Computed values

formula	space group	system	observed	functional	result
Pb2SnZnTe4	P4/mmm	at 2 GPa	-	r2SCAN meta-GGA	a-axis length 4.438 Å; c-axis length 12.39 Å; ρ_calc 7.547 g cm⁻³; mean nearest-neighbor separation 2.998 Å; distance from lead to the closest atom in its first coordination shell 3.031 Å; maximum first-shell Pb–neighbour separation r_max 3.163 Å
Li2MnCl4	I-42m	-	-	DFT (PBEsol)	a-axis length 5.536 Å; c-axis length 10.67 Å; ρ_calc 2.139 g cm⁻³; mean nearest-neighbor separation 2.339 Å; distance from lithium to the closest atom in its first coordination shell 2.363 Å; maximum first-shell Li–neighbour separation r_max 2.363 Å
SrCd2As2	P-3m1	-	a = 4.46, c = 7.42 Å	r2SCAN meta-GGA	a-axis length 4.480 Å; c-axis length 7.452 Å; ρ_calc 5.926 g cm⁻³; mean nearest-neighbor separation 2.822 Å; distance from strontium to the closest atom in its first coordination shell 3.192 Å; maximum first-shell Sr–neighbour separation r_max 3.192 Å
trigonal PbBeNa2P2	P3m1	(0001) in-plane biaxial strain of -2%	-	HSE06 hybrid DFT	a-axis length 3.727 Å; c-axis length 10.56 Å; ρ_calc 4.239 g cm⁻³; mean nearest-neighbor separation 2.568 Å; distance from lead to the closest atom in its first coordination shell 2.597 Å; maximum first-shell Pb–neighbour separation r_max 2.597 Å
rhombohedral COS (carbon oxysulfide)	R3m	at 0.5 GPa	COS (F0_2, R3m) at ambient pressure: a = 6.21, c = 5.87 Å (below 135 K)	HSE06+D3	a-axis length 6.149 Å; c-axis length 5.797 Å; ρ_calc 1.577 g cm⁻³; mean nearest-neighbor separation 1.290 Å; distance from carbon to the closest atom in its first coordination shell 1.161 Å; maximum first-shell C–neighbour separation r_max 1.161 Å
Cu4Sb4Se3STe4	Pm	-1% biaxial strain in the (001) plane	-	r²SCAN+D3(BJ)	a-axis length 7.070 Å; b 4.091 Å; c-axis length 13.90 Å; ρ_calc 6.372 g cm⁻³; mean nearest-neighbor separation 2.651 Å; distance from tellurium to the closest atom in its first coordination shell 2.579 Å
W2Mo2Ni	P1	-1.5% biaxial strain in the (001) plane	-	r2SCAN meta-GGA	a-axis length 3.155 Å; b 5.176 Å; c-axis length 5.011 Å; ρ_calc 13.88 g cm⁻³; mean nearest-neighbor separation 2.638 Å; distance from tungsten to the closest atom in its first coordination shell 2.634 Å
rhombohedral BiCd2AcO6	R3	ordered R3 structure with 71% unlike-atom pairs	-	HSE06 hybrid DFT	a-axis length 5.835 Å; c-axis length 15.50 Å; ρ_calc 8.248 g cm⁻³; mean nearest-neighbor separation 2.168 Å
hexagonal InTi4SiC2	P-6m2	-	-	r2SCAN meta-GGA	a-axis length 3.093 Å; c-axis length 13.45 Å; ρ_calc 5.339 g cm⁻³; mean nearest-neighbor separation 2.298 Å
rhombohedral InSbSeTe2	R3m	-	-	r²SCAN+D3(BJ)	a-axis length 4.185 Å; c-axis length 29.78 Å; ρ_calc 6.295 g cm⁻³; mean nearest-neighbor separation 2.920 Å; distance from tellurium to the closest atom in its first coordination shell 2.859 Å; maximum first-shell Te–neighbour separation r_max 2.963 Å
monoclinic Pt2TaS3Se3	Cm	(100) in-plane biaxial strain of +3.6%	-	r²SCAN+D3(BJ)	a-axis length 12.57 Å; b 3.680 Å; c-axis length 8.685 Å; ρ_calc 7.860 g cm⁻³; mean nearest-neighbor separation 2.422 Å; distance from tantalum to the closest atom in its first coordination shell 2.329 Å
C31H27NO	P1	-	a = 7.284, b = 9.462, c = 18.426 Å (single crystal, single-crystal X-ray diffraction, on the paper's own axes)	rVV10	a-axis length 7.143 Å; b 9.299 Å; c-axis length 18.25 Å; ρ_calc 1.302 g cm⁻³; mean nearest-neighbor separation 1.143 Å; distance from nitrogen to the closest atom in its first coordination shell 1.475 Å
cubic GdZn2	Fd-3m	-	-	DFT (PBEsol)	a-axis length 7.626 Å; ρ_calc 8.626 g cm⁻³; mean nearest-neighbor separation 2.851 Å
monoclinic C6H9N3S2	P2_1	(001) in-plane biaxial strain of -3%	-	rVV10	a-axis length 5.877 Å; b 7.190 Å; c-axis length 10.32 Å; ρ_calc 1.428 g cm⁻³; mean nearest-neighbor separation 1.186 Å; distance from carbon to the closest atom in its first coordination shell 1.084 Å
triclinic C10H8Cl2F2N2Pt	P-1	at 1 GPa	C10H8Cl2F2N2Pt (P-1): a = 6.956, b = 7.019, c = 7.63 Å (150 K, diffraction structure determination, on the paper's own axes)	r²SCAN+D3(BJ)	a-axis length 6.542 Å; b 6.935 Å; c-axis length 7.363 Å; ρ_calc 2.825 g cm⁻³; mean nearest-neighbor separation 1.277 Å; distance from platinum to the closest atom in its first coordination shell 2.006 Å
Hf2ReS3Se3	Cm	+1% biaxial strain in the (001) plane	-	r²SCAN+D3(BJ)	a-axis length 13.00 Å; b 3.457 Å; c-axis length 10.22 Å; ρ_calc 7.316 g cm⁻³; mean nearest-neighbor separation 2.515 Å; distance from sulfur to the closest atom in its first coordination shell 2.429 Å
SnZnO2	P21/m	at 5 GPa	-	r²SCAN+D3(BJ)	a-axis length 4.657 Å; b 3.294 Å; c-axis length 7.197 Å; ρ_calc 6.569 g cm⁻³; mean nearest-neighbor separation 2.020 Å; distance from tin to the closest atom in its first coordination shell 2.087 Å
orthorhombic InPd2Pt3	Fddd	at 5 GPa	-	r2SCAN meta-GGA	a-axis length 5.640 Å; b 7.840 Å; c-axis length 16.77 Å; ρ_calc 16.35 g cm⁻³; mean nearest-neighbor separation 2.758 Å; distance from indium to the closest atom in its first coordination shell 2.771 Å
β-tridymite silicon dioxide	P6_3/mmc	-	a = 5.046, c = 8.256 Å (tridymite), density 2.2 g/cm³ (high tridymite, high-temperature form)	r2SCAN meta-GGA	a-axis length 5.236 Å; c-axis length 8.541 Å; ρ_calc 1.968 g cm⁻³; mean nearest-neighbor separation 1.603 Å
monoclinic Al5Ni3Pt2	P2/m	uniaxial strain ε = +2.4% along [001]	-	r2SCAN meta-GGA	a-axis length 6.499 Å; b 2.946 Å; c-axis length 6.727 Å; ρ_calc 9.046 g cm⁻³; mean nearest-neighbor separation 2.518 Å; distance from platinum to the closest atom in its first coordination shell 2.581 Å
tetragonal ZnSnPbSe3	I4mm	at 1 GPa	-	r2SCAN meta-GGA	a-axis length 4.214 Å; c-axis length 17.30 Å; ρ_calc 6.790 g cm⁻³; mean nearest-neighbor separation 2.596 Å; distance from zinc to the closest atom in its first coordination shell 2.444 Å; maximum first-shell Zn–neighbour separation r_max 2.481 Å
cubic perovskite strontium ferrate(IV)	-	-	a = 3.85 Å (perovskite), density 5.488 g/cm³ (perovskite, from unit-cell volume)	r2SCAN meta-GGA	a-axis length 3.834 Å; ρ_calc 5.641 g cm⁻³; mean nearest-neighbor separation 2.076 Å; distance from strontium to the closest atom in its first coordination shell 2.711 Å; maximum first-shell Sr–neighbour separation r_max 2.711 Å
C6H9NO4S	P21/c	at 2 GPa	-	HSE06+D3	a-axis length 9.899 Å; b 6.767 Å; c-axis length 11.22 Å; ρ_calc 1.724 g cm⁻³; mean nearest-neighbor separation 1.156 Å; distance from carbon to the closest atom in its first coordination shell 1.076 Å
tetragonal Al4V5	I4/mmm	(110) in-plane biaxial strain of -0.5%	-	r2SCAN meta-GGA	a-axis length 8.667 Å; c-axis length 3.359 Å; ρ_calc 4.774 g cm⁻³; mean nearest-neighbor separation 2.585 Å; distance from vanadium to the closest atom in its first coordination shell 2.555 Å; maximum first-shell V–neighbour separation r_max 2.970 Å